Simulation summary

In1 Ni3 Pt4 (Pmmm) | HSE06 | magnetic moment: 0.5 μB per atom
Co1 Hf1 Pt2 (I4/mmm), (100)-oriented surface, t$_{film}$ = 3.9 Å | HSE06 (remark: doubtful) | magnetic moment: 0.4 μB per atom
In2V2O7 (C2/m), (110) surface, 15.4 Å film | vdW-DF-cx | magnetic moment: 0.1 μB per atom
Ag5 Au3 Ti6 (Amm2) | PBEsol | magnetic moment: 0.1 μB per atom
Mn3 Pt1 S8 (R-3m), 2D sheet, thickness 1 layer | r2SCAN | magnetic moment: 0.8 μB per atom
orthorhombic perovskite CaRuO$_{3}$, (001)-oriented surface, t$_{film}$ = 10.6 Å | r2SCAN+rVV10 | magnetic moment: 0.4 μB per atom
SrIr2O6 (P-31m) | TPSS | magnetic moment: 0.2 μB per atom
Ba2CuSi2O7 (P-421m) | HSE06 | magnetic moment: 0.1 μB per atom
Al3 Fe2 Ru1 (P4/mmm) | HISS | magnetic moment: 0.8 μB per atom
C1 Fe2 Sn2 Y2 (C2/m), (010)-oriented surface, t$_{film}$ = 6.1 Å | r2SCAN | magnetic moment: 0.7 μB per atom
EuHgPb (P63mc), (10-10) surface, 12.9 Å film | PBEsol | magnetic moment: 2.4 μB per atom
Mn3ReO6 (P21/c) | r2SCAN (remark: not the ground state; doubtful: the run may have ended in a false, metastable or unconverged electronic or spin state) | magnetic moment: 1.0 μB per atom
1T-Li$_{2}$NiO$_{2}$, (0001)-oriented surface, t$_{film}$ = 4.9 Å | HSE12s | magnetic moment: 0.4 μB per atom
FeCo6Ni5 (Immm), (001) surface, 5.2 Å film | r2SCAN | magnetic moment: 1.5 μB per atom
Mg1 N1 Ni1 (P4/mmm), (110)-oriented surface, t$_{film}$ = 13.2 Å | r2SCAN | magnetic moment: 0.3 μB per atom
Ga1 Mo1 O4 (I4$_{1}$md), (110)-oriented surface, t$_{film}$ = 6.9 Å | r2SCAN | magnetic moment: 0.2 μB per atom
NaNiO2 (P21/c), (010) surface, 4.5 Å film | PBEsol+U+SOC | magnetic moment: 0.3 μB per atom
Co1 Cu4 Ni1 Pt1 (C2/c) | PBEsol | magnetic moment: 0.3 μB per atom
orthorhombic BaVS$_{3}$ | AM05 | magnetic moment: 0.1 μB per atom
o-ErMnO$_{3}$ | TASK | magnetic moment: 1.4 μB per atom
Al5 Co4 Pd1 (P4/mmm), (101)-oriented surface, t$_{film}$ = 5.5 Å | HSE06 | magnetic moment: 0.5 μB per atom
Cs1 S2 Tb1 (R-3m) | HSE06 | magnetic moment: 1.5 μB per atom
Bi1 Te1 U1 (P4/nmm), (001)-oriented surface, t$_{film}$ = 8.9 Å | PBEsol | magnetic moment: 0.9 μB per atom
B2 Gd1 Ru2 (Fddd), (010)-oriented surface, t$_{film}$ = 6.7 Å | PBEsol | magnetic moment: 1.4 μB per atom
Co1 Fe2 Ni1 (R3m), (11-20)-oriented surface, t$_{film}$ = 4.9 Å | LDA | magnetic moment: 2.0 μB per atom
S4 Sn1 V1 (P2/c), 2D sheet, number of layers: 2 | LDA | magnetic moment: 0.2 μB per atom
Ge1 O4 V1 (I4$_{1}$md) | r2SCAN | magnetic moment: 0.2 μB per atom
MnSb2O6 (P-31m) | PBEsol | magnetic moment: 0.6 μB per atom; vs experimental value: saturation moment per atom 0.5444 μB (powder, in a saturating field, 2.4 K, pulsed-field magnetisation up to 25 T)
Co1 Ge1 (R-3m) | PBEsol | magnetic moment: 0.3 μB per atom
Cu1 Fe1 Pd2 (I4/mmm), (100)-oriented surface, t$_{film}$ = 3.9 Å | HSE06 (remark: doubtful: the cells may be in different spin or electronic states, so their differences needn't come from the stated change) | magnetic moment: 1.0 μB per atom
VCrMnGe (F-43m), (110) surface, 6.1 Å film | r2SCAN (remark: doubtful) | magnetic moment: 1.0 μB per atom
Al1 Fe2 Zn1 (P4/mmm) | HSE06 | magnetic moment: 1.4 μB per atom